In the lab, Pt3Ti (Pm-3m) shows a volume of 14.80 Å³/atom (diffraction). According to r2SCAN+rVV10, L12 Pt3Ti has an atomic volume of 15 Å³/atom.
In experiments on PdP2 (C2/c), the band gap is 0.65 eV. According to HSE, palladium phosphide (PdP2) (C2/c) has a calculated E_gap of 1.0 eV.
At the HSE level, cadmium lead oxide (CdPbO3) (R-3) shows an E_f of -0.9 eV atom⁻¹.
At the HSE level, B33 NiTi (Cmcm) shows a D(E) averaged from about 0.2 eV below to about 0.2 eV above EF of 0.270 states/eV per atom and an average electron speed at the Fermi level of 4.083 10⁵ m/s.
At the LDA level, palladium indium oxide (PdInO2) (R-3m) shows an atomic volume of 13 Å³/atom.
Measurements on In2O3 (Ia-3) find an optical gap of 3.75 eV (undoped). At the GGA-PBEsol level, indium oxide (In2O3) (Pbcn) (+3% (001) biaxial strain) shows a calculated lowest direct bandgap of 0.683 eV.
At the r²SCAN level, scandium tin nitride (Sc6Sn2N) (P-3m1) shows a density of 4.791 g/cm3, a mean NN distance of 2.415 angstrom, an a-axis lattice constant of 6.335 angstrom, a lattice constant c of 5.197 angstrom and a N-site bond length averaged over the 6 nearest neighbours of 2.200 angstrom.
According to LDA, Rh3P3ICl5 (P31m) (remark: doubtful) has a hole eff. mass (directional harmonic avg.) of 1.028 m_e.
According to vdW-DF3-opt2, cadmium mercury sulfide (CdHgS2) (I-42d) has an atomic volume of 26 Å³/atom.
According to SevenNet-0 (machine-learned potential), Pd2Ni4ZnCd5 intermetallic (I4/mmm) has a Voigt–Reuss–Hill shear modulus of 25.88 GPa, a Hill-averaged Young's modulus of 72.46 GPa, a maximum zone-centre phonon frequency ω_max of the modelled cell of 209.5 cm-1, a ΔE_mix vs. P4/mmm PdNi2Zn3 and P4/mmm PdNi2Cd3 of 2.972 meV atom⁻¹, a Poisson's ratio (Voigt–Reuss–Hill average) of 0.400 and a polycrystalline longitudinal sound velocity of 4.011 km s⁻¹.
At the HSE level, Fe2Al3Ga intermetallic (C2) shows an E_f of 0.1 eV atom⁻¹.
At the r²SCAN level, palladium aluminum fluoride (PdAl2F6) (Fm-3m) shows a mean NN distance of 2.150 angstrom.